Computed values

With PET-MAD-S 1.6 (machine-learned potential), we obtain for Cd₃Cu₅ (space group #25) (remark: without LO-TO splitting) a top optical phonon of 215 cm-1.

Experiment gives Bi2Se3 (R-3m) at ambient pressure a highest zone-centre phonon of 173 cm⁻¹ (Raman). With PBE+D3(BJ), we obtain for rhombohedral Bi2Se3 (space group R-3m) (at 6 GPa) (remark: without LO-TO splitting) a top optical phonon of 196 cm-1.

With PBEsol, we obtain for BaO₆SnTi₂ (space group #25) (remark: without LO-TO splitting) a top optical phonon of 774 cm-1.

With PET-OMat-S (machine-learned potential), we obtain for Co₃Pd (space group #187) (remark: without LO-TO splitting) a top optical phonon of 279 cm-1.

With PBE, we obtain for N₂SiZn (space group #156) (remark: without LO-TO splitting) a top optical phonon of 985 cm-1.

With PBE, we obtain for InSn (space group #194) (remark: without LO-TO splitting) a top optical phonon of 116 cm-1.

Calculations on WRu3 (space group R-3m) with PET-OMAD-S (machine-learned potential) (remark: without LO-TO splitting) yield a top optical phonon of 230 cm-1.

With MACE-MPA-0+D3(BJ) (machine-learned potential), we obtain for AsSb₃SeTe₅ (space group #8) (remark: without LO-TO splitting) a top optical phonon of 166 cm-1.

Calculations on GeS (space group #160) with RPBE (remark: doubtful: it relaxed to a cell whose proportions differ from the given one's by over 8%; without LO-TO splitting) yield a top optical phonon of 224 cm-1.

Calculations on Pb₂SeTe (space group #166) (at a pressure of 1 GPa) with GFN1-xTB (tight binding) (remark: without LO-TO splitting) yield a top optical phonon of 170 cm-1.

When unstrained O2Si (P42/mnm) is measured, the highest zone-centre phonon is 966.2 cm⁻¹ (Raman). With Vashishta (force field), we obtain for beta-quartz O₂Si ((101̄0) biaxial strain, ε = +3%) (remark: without LO-TO splitting) a top optical phonon of 560 cm-1.

Calculations on CCd₂In (space group #63) with PBE (remark: without LO-TO splitting) yield a top optical phonon of 478 cm-1.